Task: estimate the r²SCAN result for barium triselenide (P4̄2₁m).
Answer: calculated least direct gap 1.40 eV
Measurements on it find a smallest direct gap of 1.7 eV (powder, optical absorption edge).

Task: estimate the PBE result for Ca₃NTe (Pm3̄m).
Answer: density 3.74 g/cm³, energy above competing phases 91 meV/atom, cohesive energy 3.71 eV/atom and states at Fermi level 0.38 per eV per atom